SnPbLi2S2Se2 (P2), +1.5% (001) biaxial strain / PET-OMat-S (machine-learned potential) (remark: doubtful) / energy relative to the unstrained cell: 0.590 meV/atom / mean in-plane stress, positive in tension: 0.074 GPa
Ti6W5Ru (Immm) / MS0 (remark: doubtful: it includes the strain energy of another functional's geometry) / formation energy: -0.07 eV/atom
Co3WSi5 (I-4m2), -0.8% (001) biaxial strain / r²SCAN+rVV10 / density of states within about 0.2 eV of the Fermi level: 0.256 states/eV per atom / energy relative to the unstrained cell: 1.590 meV/atom / mean in-plane stress, positive in tension: -2.437 GPa
GaNi2W (P4/mmm) / DFT (PBEsol) / formation energy: -0.20 eV/atom
Ba2GaNbO6 (P4/mmm), -2.4% uniaxial strain along [100] / hybrid DFT (HSE06) / volume: 13.1 Å³/atom
GaCrV2O6 (R3) / DFT (r2SCAN) / magnetic moment: 0.10 μB/atom
LaRh3B (Pm-3m) / DFT (PBEsol) / volume: 15.1 Å³/atom [observed: volume = 15.42 Å³/atom (diffraction)]
V6O (P-31m), on the lattice of Ti6O / DFT (PBEsol) / density of states within about 0.2 eV of the Fermi level: 1.986 states/eV per atom